Calculated properties

## KBa₂BiO₅ (space group Immm)
PBEsol results
remark: doubtful
harmonic average of the effective mass of holes over crystal directions: 1.766 mₑ

## TlNa4Cl5 (space group Immm)
TASK results
remark: doubtful
harmonic average of the effective mass of holes over crystal directions: 0.815 mₑ

## Sr₃Al₃Ge₂NbO₁₄ (space group P321)
r2SCAN results
remark: doubtful
harmonic average of the effective mass of holes over crystal directions: 3.127 mₑ

## C19H14F6N2 (space group P-1), at 0.5 GPa
r2SCAN+rVV10 results
remark: doubtful
harmonic average of the effective mass of holes over crystal directions: 4.132 mₑ

## Al2ZrO5 (space group Cmcm)
SCAN+rVV10 results
harmonic average of the effective mass of holes over crystal directions: 1.169 mₑ

## CO₂ (space group Pa3̄), external pressure of 1 GPa
HSEsol results
remark: doubtful
harmonic average of the effective mass of holes over crystal directions: 4.197 mₑ

## BaPbTe₂ (space group P4/mmm)
PBEsol results
remark: doubtful
harmonic average of the effective mass of holes over crystal directions: 0.426 mₑ

## Sn₂H₂Cl₄ (space group P2₁/c)
TM results
harmonic average of the effective mass of holes over crystal directions: 2.337 mₑ

## C₁₆H₁₁N₃ (space group P1̄), external pressure of 3 GPa
r2SCAN results
harmonic average of the effective mass of holes over crystal directions: 1.659 mₑ

## 2H-WSe₂
rev-vdW-DF2 results
harmonic average of the effective mass of holes over crystal directions: 0.897 mₑ
median optical transition energy: 4.003 eV
lab value: WSe2 (monolayer, P63/mmc): hole mass = 0.45 m_e (monolayer, temperature dependence of Shubnikov-de Haas oscillation amplitude)

## Ca₃V₂O₈ (space group C2/m), -2.25% strain applied along the [010] axis
r2SCAN results
remark: doubtful
harmonic average of the effective mass of holes over crystal directions: 2.632 mₑ

## Mg₃ZnAl₂P₂N₈ (space group P1)
AM05 results
remark: doubtful
harmonic average of the effective mass of holes over crystal directions: 1.332 mₑ